With Boltzmann equation in r2SCAN, we obtain for O3-ScNaO2 a Wigner coherence term as a fraction of the total lattice thermal conductivity at 300 K (r2SCAN, Boltzmann transport) of 1.67 %, a r2SCAN Boltzmann-transport lattice thermal conductivity anisotropy (highest/lowest direction) at 300 K of 2.23, a smallest principal value of the lattice thermal conductivity tensor at 300 K from the Boltzmann transport equation with r²SCAN of 6.93 W m⁻¹ K⁻¹, an average relative linewidth ⟨Γ/ω⟩ at 300 K from the r2SCAN phonon Boltzmann equation of 1.66 % and an orientationally averaged κ_lat at 300 K from r2SCAN of 12.6 W m⁻¹ K⁻¹.
With harmonic phonons in HSE06 (as a correction to r2SCAN's, with PBEsol+U's Born charges), we obtain for rocksalt NiO a first moment of the normalized HSE06 phonon DOS of 323 cm-1, a vibrational zero-point energy (ZPE) with the HSE06 hybrid functional of 60.2 meV atom⁻¹, a lowest phonon frequency at cell-doubling wavevectors (HSE06, negative if imaginary) of 183 cm-1, a maximum phonon frequency (HSE06) of 573 cm-1, a per-axis RMS thermal displacement of O atoms at 0 K from HSE06 of 0.0525 Å and a HSE06 mean force constant of O of 170 N/m.
In experiments on Mo3Fe2NaO12 (P-1), the volume is 14.37 Å³/atom (293 K, diffraction). Calculations on Mo3Fe2NaO12 (#2) with r2SCAN+U yield a volume of 14.6 Å^3/atom.
Calculations on Bi2SnBa2 (#71) with r2SCAN+rVV10, for the best-conducting or the mean polarisation (remark: above a zero of ε1 at 0.60 eV that is too damped to count) yield an energy of the first plasmon for the polarisation of highest conductivity or averaged over polarisations of 10.03 eV.
Calculations on Sn2TiO4 (#135) with r2SCAN0 yield a static k value of 47.9.
With HSE06, we obtain for NdAl3(BO3)4 (R32) a heat of formation of -2.94 eV atom⁻¹.
With DD-RSH-CAM with spin-orbit coupling, we obtain for Cd2GeSe4 (#121) a computed Eg of 2.74 eV.
Calculations on ZnHg3Se4 (#121) with r2SCAN+rVV10 yield a bulk modulus B0 of 55 GPa.